Computed values

At the GGA-PBE level, TaPbSe2 in P-6m2 shows a lattice constant a of 3.481 Å, a lattice constant c of 9.507 Å, a density of 9.089 g/cm³ and a mean distance to the nearest neighbour of 2.729 Å. As measured, it has a = 3.45, c = 9.35 Å (alpha phase, hexagonal, X-ray diffraction).
At the rev-vdW-DF2 level, CuGe2SnO5 in P3m1 (+1% biaxial strain in the (0001) plane) shows a strain normal to the (0001) plane of -1.376 %.
According to GGA-PBEsol, Hf₃TaTi₄Si₈ in Pm, no. 6 has a density of 7.643 g/cm³, a mean distance to the nearest neighbour of 2.505 Å, a lattice constant a of 6.606 Å, a lattice constant b of 3.684 Å, a lattice constant c of 10.11 Å and a β of the conventional cell of 90.23 °.
At the PET-OMat-S (machine-learned potential) level, NdCoB₂ in Pmn2₁, no. 31 (remark: without LO-TO splitting) shows a highest zone-center phonon of 1030 cm⁻¹.
At the GW (G0W0@PBEsol) level, LiSrAlF₆ (LiSAF) in P312, no. 149 (in the unit cell of LiCaAlF₆) shows a calculated smallest direct gap of 12.11 eV. Experimentally, unstrained LiSrAlF6 (P-31c) has an optical gap of 10.4 eV (optical absorption edge).
At the GGA-PBE level, CuZnSn₂O₆ in R3, no. 146 (pressure: 16 GPa) shows a volume of 10.8 Å³ per atom.
According to GGA-PBEsol, zinc-blende CdS in F-43m (+1.5% biaxial strain in the (110) plane) (remark: doubtful) has a mean electronic relative permittivity of 6.539 and a long-wavelength refractive index (mean over directions) of 2.557. In the lab, unstrained CdS (hawleyite, F-43m) shows a refractive index of 2.5 (at 589 nm). In the lab, unstrained CdS (zincblende, F-43m) shows an electronic permittivity of 5.27.
According to MS2, D019 V3Sn in P63/mmc (at 8 GPa) has a density of states within about 0.2 eV of the Fermi level of 1.082 states/eV per atom.
According to TPSS, RhRu2Al6 in C2/m (at 15 GPa) has a calculated band gap of 0.00 eV.
At the GGA-PBEsol level, Ta3CB2 in Amm2 (on the lattice of Ta3CN2) shows a calculated band gap of 0.00 eV.
At the GGA-PBEsol level, Fe5Co2 in Fmmm (+1.6% biaxial strain in the (001) plane) shows a magnetic moment of 2.26 μB per atom.
According to GGA-PBEsol, Fe₂CoMn in P4/mmm, no. 123 has a formation energy of 0.06 eV per atom.
At the GGA-PBE level, cubic perovskite barium zirconate (+2.25% uniaxial deformation along [001]) (remark: doubtful) shows a hole mass (harmonic mean over directions) of 1.280 m_e.
At the HSE level, Ge₂ZrTiO₆ in P4mm, no. 99 shows a calculated smallest direct gap of 3.611 eV.
At the rev-vdW-DF2 level, Bi₂RuFeO₆ in Pmm2, no. 25 ((100) in-plane biaxial strain of +1%, no out-of-plane cell relaxation) (remark: doubtful) shows a density of states within about 0.2 eV of the Fermi level of 0.383 states/eV per atom, a spin polarisation near the Fermi level of -61.97 %, a largest spin moment on one atom of 3.523 μB, an energy relative to the unstrained cell of 1.116 meV/atom and a mean in-plane stress, positive in tension of 1.705 GPa.
According to B3LYP, 2H-ScCuO2 in P63/mmc has a calculated band gap of 4.08 eV. In experiments on ScCuO2 (phase not stated), the optical gap is 3.3 eV.
At the GGA-PBE level, fluorite-type PtAl2 in Fm-3m shows a bulk modulus of 130 GPa.
At the MS2 level, a two-dimensional (2D) nanosheet of In₃GaSe₄ shows an electron effective mass of 0.19 electron masses.
At the GGA-PBEsol level, Ta₃NbC₄ in Fmmm, no. 69 shows a lattice constant a of 6.274 Å, a lattice constant b of 6.279 Å, a lattice constant c of 8.900 Å, a density of 12.95 g/cm³ and a mean distance to the nearest neighbour of 2.216 Å.
At the r2SCAN+rVV10 level, In2B3N3As2 in R3m (at 4.5 GPa) shows a lattice constant a of 2.974 Å, a lattice constant c of 48.09 Å, a density of 6.139 g/cm³, a mean distance to the nearest neighbour of 1.807 Å, a shortest distance from B to its first shell of neighbours of 1.496 Å and a longest distance from B to its first shell of neighbours of 1.795 Å.
According to r2SCAN+D3(BJ), HgBr (mercurous bromide) in I4/mmm, no. 139 (applied [110]–[001] shear of +2.25%) has an electron effective mass of 0.35 electron masses.
At the optB88-vdW level, Ti₂WSi₂Ge₄ in C2, no. 5 shows a density of states within about 0.2 eV of the Fermi level of 0.305 states/eV per atom.
At the r²SCAN level, Na₂GaAlO₄ in Pc, no. 7 shows an electron effective mass of 0.41 electron masses.
According to PBE+U, LiEuGa in P6₃mc, no. 186 has a volume of 25.1 Å³ per atom.